Calculated properties

Task: estimate the r²SCAN result for Ca₄Hf₃TiO₁₂ (R3̄, rhombohedral).
Answer: magnetic moment 0.0 μB/atom

Q: What does r²SCAN give for a (1 0 0) slab of Sr₇Sn₂₃Sb₂O₃₂ (P1, triclinic)?
A: The γ_surf is 0.4 J/m^2.

Q: What does r2SCAN+rVV10 give for ordered CdTe₀.₈Se₀.₂ (P3m1, trigonal)?
A: The calculated density is 5.74 g/cm³, the energy relative to competing phases is 14 meV per atom and the cohesive energy E_c is 2.48 eV per atom.

Task: estimate the r²SCAN result for a (0001) slab of Ti₃W₂Pt₂C₄ (R3̄m, rhombohedral).
Answer: γ_surf 1.7 J/m^2

Q: What does HSEsol give for Ag₄Zn₇Al₄SnTe₁₆ (P1, triclinic) (no spin)?
A: The calculated VBM–CBM gap is 1.1 eV.

Task: estimate the HSE06 result for LiCuHgSiS₄ (I4̄, tetragonal).
Answer: calculated VBM–CBM gap 2.2 eV

Q: What does HSE06+D3 give for TlBi₃In₇SbS₁₈ (Pm, monoclinic)?
A: The calculated VBM–CBM gap is 0.8 eV.

Task: estimate the r²SCAN result for CaScS₂ (R3̄m, rhombohedral).
Answer: magnetic moment 0.0 μB/atom

Q: What does r²SCAN give for CuP3 (I-42d)?
A: The shear modulus μ is 64.5 GPa and the elastic modulus (E) is 160 GPa.

Task: estimate the a learned potential, on slabs that it relaxed and DFT didn't result for KHf₃O₂N₂ (R3̄m, rhombohedral).
Answer: area fraction of the dominant facet family in the Wulff shape (MLIP-relaxed slabs, no DFT relaxation) 59 %, Wulff shape elongation (MLIP-relaxed slabs, no DFT relaxation) 1 and Wulff shape sphericity (MLIP-relaxed slabs, no DFT relaxation) 0.71

Q: What does r²SCAN give for a (3 0 1̄) slab of Y₄Pt₉Al₂₄ (P1̄, triclinic)?
A: The γ_surf is 1.7 J/m^2.

Q: What does r²SCAN give for a (101̄4) slab of ordered Hf₀.₅Zr₀.₅N (R3̄m, rhombohedral)?
A: The adsorption energy E_ads of H at the r2SCAN level is -0.46 eV, the OH adsorption energy (r2SCAN) is -1.83 eV and the r2SCAN adsorption energy of H relative to that of OH is 1.37 eV.

Task: estimate the r²SCAN result for a neutral N-site vacancy (V_N) in ScBe₄C₂N (R3m, rhombohedral).
Answer: vacancy-induced change in total magnetic moment 0.00 μB

Q: What does r²SCAN give for MgAlSi10BO24 (P1)?
A: The self-trapping energy E_ST for electrons is 1.21 eV, the self-trapped electron level depth is 2.95 eV and the E_CBM − E_level for an electron self-trapped on magnesium is 2.95 eV.

Q: What does r²SCAN give for Ti₂MoC₂O₂ (P6₃/mmc, hexagonal)?
A: The volume is 11 Å³ per atom.

Q: What does r²SCAN give for columbium carbide (P6₃/mmc, hexagonal)?
A: The volume is 11 Å³ per atom.
As measured, NbC (Fm-3m) has a volume of 11.16 Å³/atom (diffraction).

Q: What does r²SCAN give for PrNiIn₂ (Cmcm, orthorhombic)?
A: The shear modulus μ is 38 GPa and the elastic modulus (E) is 99 GPa.

Task: estimate the r2SCAN+D3 result for Ti₂₀S₂₁ (Pmm2, orthorhombic).
Answer: calculated VBM–CBM gap 0.0 eV

Q: What does r²SCAN give for La₄CuAu₂As₈ (C2, monoclinic)?
A: The formation energy from the elements is -1.0 eV per atom.

Q: What does HSE06+D3 give for KAs (Cmcm, orthorhombic)?
A: The formation energy from the elements is -0.5 eV per atom.
As measured, KAs (P212121) has a formation enthalpy of -102.9 kJ/mol (298 K).

Q: What does TASK give for MgWN₂ (R3m, rhombohedral)?
A: The calculated offset of the lowest direct gap above the band gap from the TASK meta-GGA is 0.77 eV.

Task: estimate the r²SCAN result for a (022̄1) slab of lanthanum indium oxide (R3̄, rhombohedral).
Answer: γ_surf 0.8 J/m^2

Q: What does r²SCAN give for DyPdSb (Pnma, orthorhombic) (remark: 4f moments left out)?
A: The magnetic moment is 0.0 μB/atom.

Task: estimate the r²SCAN result for Y₂Ni₄Al₃ (Cmce, orthorhombic).
Answer: bulk modulus B 119 GPa

Task: estimate the HSEsol result for Ag₈Mg₃PdSi₄Se₁₆ (P4̄m2, tetragonal) (no spin).
Answer: volume 24 Å³ per atom

Q: What does r²SCAN give for RuAl₃Ge₂ (Pbcn, orthorhombic)?
A: The calculated density is 5.56 g/cm³, the energy relative to competing phases is 70 meV per atom, the cohesive energy E_c is 4.47 eV per atom and the N(E_F) is 0.23 per eV per atom.

Q: What does r2SCAN+D4 give for SiTeS (P2₁/c, monoclinic)?
A: The bulk modulus B is 17 GPa.

Task: estimate the r2SCAN+rVV10 result for a (0 0 1) slab of Cu₂MgSnTe₄ (I4̄2m, tetragonal).
Answer: IP 4.9 eV

Q: What does GGA-PBEsol give for La12Ru36Si23C (P-6m2)?
A: The formation energy from the elements is -0.6 eV per atom.

Task: estimate the HSE06 result for TiGe₂O₆ (C2/c, monoclinic).
Answer: formation energy from the elements -2.2 eV per atom

Task: estimate the r²SCAN result for a (2 1 1) slab of ZrPb₂ (I4/mcm, tetragonal).
Answer: work function 3.8 eV

Q: What does r²SCAN give for SrCa₂SiO₅ (R3m, rhombohedral)?
A: The magnetic moment is 0.0 μB/atom.